Computed values

monoclinic MoSc₂Tc₇Zr₂ (space group Cm); DFT-r2SCAN; volumetric mass density: 8.56 g/cm3; decomposition energy (negative if stable): 7 meV per atom; E_coh: 6.06 eV atom⁻¹; N(E_F): 1.05 per eV per atom
tetragonal B₄Co₄Gd (space group P4₂/n); DFT-r2SCAN; formation energy: -0.42 eV atom⁻¹
LuAu (space group Cmcm); DFT-r2SCAN; volumetric mass density: 13.90 g/cm3; decomposition energy (negative if stable): -90 meV per atom; E_coh: 4.81 eV atom⁻¹; N(E_F): 0.68 per eV per atom
trirutile-type lithium hexafluorogermanate; DFT-r2SCAN; static dielectric constant: 6.1
hexagonal HgNa₃ (space group P6₃/mmc); r²SCAN+rVV10; largest principal value of the plasma frequency tensor: 4.49 eV; intermediate-to-minimum plasma frequency ratio: 1.0
tetragonal Ge₂MgNi₂ (space group I4/mmm); DFT-PBE; net spin moment: 0.00 μB/atom
wurtzite zinc telluride; DFT-r2SCAN; average electron effective mass: 0.12 mₑ [observed: ZnTe (cubic (Td), F-43m): electron mass 0.12 m_e (single crystal)]
tetragonal Ag₂BaHg₂O₄ (space group P4/nbm); DFT-r2SCAN; net spin moment: 0.00 μB/atom
monoclinic As₂P₃Sc (space group P2₁/m); DFT-r2SCAN; formation energy: -0.48 eV atom⁻¹
triclinic F₅H₃Sr (space group P1), gap: G0W0, wavelength: 150, thickness: 500; DFT-r2SCAN; calculated Kane energy at the minimum direct band gap: 0.59 eV
RbTl2BS3 (space group P21/m); DD-r²SCANH with spin-orbit coupling; energy by which the lowest direct gap exceeds the band gap with the DD-r2SCANH functional: 0.00 eV
NbS2Cl2 (space group C2/m), temperature: 300; r²SCAN+rVV10; four-phonon (4ph) share of scattering among the phonons responsible for heat transport at 300 K from the Peierls–Boltzmann equation in r2SCAN: 5 %; mean free path above which phonons carry half of the heat at 300 K (Boltzmann transport, r²SCAN): 55.1 nm
orthorhombic Br₂InK (space group Pmmn); vdW-DF-cx; atomic volume: 35.5 Å³ per atom
NaMgH3 (space group R-3c); DFT-r2SCAN; formation energy: -0.30 eV atom⁻¹ [observed: NaMgH3 (Pnma): formation enthalpy -145 kJ/mol, or -0.301 eV per atom (from hydrogen's equilibrium pressures)]
orthorhombic water (space group Cmc2₁); DFT-HSE06; calculated direct band gap: 7.56 eV [observed: H2O (ice, P63/mmc): optical gap 7.4 eV (ultraviolet absorption edge)]
orthorhombic B₄CuLu (space group Cmmm); DFT-r2SCAN; volumetric mass density: 8.15 g/cm3; E_coh: 5.91 eV atom⁻¹; N(E_F): 0.368 per eV per atom
hexagonal BiPd₂Te (space group P6̄m2); r²SCAN+rVV10; atomic volume: 21.9 Å³ per atom
double perovskite strontium yttrium tantalate; DFT-HSE06; calculated direct band gap: 5.53 eV [observed: optical gap 4.7 eV (at room temperature, from the onset of optical absorption)]
BaZn2P2 (space group I4/mmm); DFT-r2SCAN; calculated direct band gap: 0.62 eV
cubic lithium hexahydridoplatinate(IV) (space group Fm3̄m); r²SCAN+rVV10; volumetric mass density: 4.87 g/cm3; decomposition energy (negative if stable): -56 meV per atom; E_coh: 3.02 eV atom⁻¹
trigonal F₆Mg₂Pb (space group P3̄1m); r²SCAN+rVV10; static dielectric constant: 8.9
Ta6BeSn2 (space group P-62m), element: Sn; PBEsol, harmonic; one-dimensional root mean square displacement of tin atoms at 298 K (PBEsol): 0.065 Å
cubic CdOY₃ (space group Pm3̄m); DFT-PBEsol; atomic volume: 21.1 Å³ per atom
trigonal Al₂B₂Na₂O₇ (space group P3̄1c); a learned potential, harmonic, on a structure that the potential relaxed and DFT didn't; lowest Γ-point optical phonon frequency from a machine-learned potential (negative if imaginary): -71 cm-1; MLIP highest zone-center phonon frequency without the non-analytical correction: 1299 cm-1; lowest cell-doubling zone-boundary phonon frequency (MLIP, imaginary modes shown as negative): -75 cm-1; frequency of the most unstable phonon mode with a machine-learned interatomic potential (negative, or 0 if all modes are stable): -75 cm-1; maximum phonon frequency (machine-learning potential): 1446 cm-1
hexagonal BCLi₂ (space group P6₃/mmc); r²SCAN+rVV10; atomic volume: 9.9 Å³ per atom
Be3TaBO7 (space group R3m); r²SCAN, for one domain at 0 K; magnitude of the longitudinal piezoelectric coefficient d_33 along c: 0.5 pC/N
orthorhombic ordered Ga₀.₅Al₁.₅O₃ (space group Pna2₁), ISPIN = 1; DFT-r2SCAN; calculated band gap: 5.07 eV [observed: Ga0.5Al1.5O3 (alloy, R-3c): band gap 7.88 eV (film, XPS energy-loss onset)]
Hf2S3 (space group C2/m); DFT-r2SCAN; net spin moment: 0.00 μB/atom
rhombohedral Li₄P₂Zn (space group R3̄m); a learned potential, Reuss's bound at 300 K, on a structure that the potential relaxed and DFT didn't; Reuss bulk modulus at 300 K from a machine-learning interatomic potential: 48.8 GPa
monoclinic calcium thiocyanate (space group P2₁/c); TASK; calculated smallest vertical gap minus fundamental gap at the TASK level: 0.11 eV
monoclinic BKNa₂P₂ (space group C2/m); r²SCANh; calculated direct band gap: 2.94 eV; volumetric mass density: 1.72 g/cm3
orthorhombic Cs₂HfO₃ (space group Cmcm); DFT-r2SCAN; high-frequency relative permittivity: 3.33